DFT results

Task: estimate the DFT (r2SCAN) result for orthorhombic Ba2Cu4ThO8 (barium copper thorium oxide) in Cmmm, No. 65.
Answer: volume per atom 14 A^3/atom

Task: estimate the DFT (r2SCAN) result for Mg3Si2 in P4/mbm.
Answer: volume per atom 19 A^3/atom

Task: estimate the r2SCAN+U result for Fe9O10 in P-1.
Answer: volume per atom 10 A^3/atom

Q: What does DFT (r2SCAN) give for rhombohedral PmAg3Te3 (promethium silver telluride) in R-3, No. 148?
A: The volume per atom is 28 A^3/atom.

Task: estimate the r2SCANh result for triclinic MnSc7V8O32 (manganese scandium vanadium oxide) in P1, No. 1.
Answer: volume per atom 10 A^3/atom

Task: estimate the r2SCAN+rVV10 result for monoclinic Ag2 In2 S3 Te1 in C2, No. 5.
Answer: volume per atom 26 A^3/atom

Q: What does r2SCAN+U give for triclinic Bi4Cu3V2O14 (bismuth copper vanadium oxide) in P-1, No. 2?
A: The volume per atom is 13 A^3/atom.
In the lab, it shows a volume of 13.40 Å³/atom (293 K, diffraction).

Q: What does r2SCAN+rVV10 give for orthorhombic Ge1 Hg1 Se1 in Imm2, No. 44?
A: The volume per atom is 27 A^3/atom.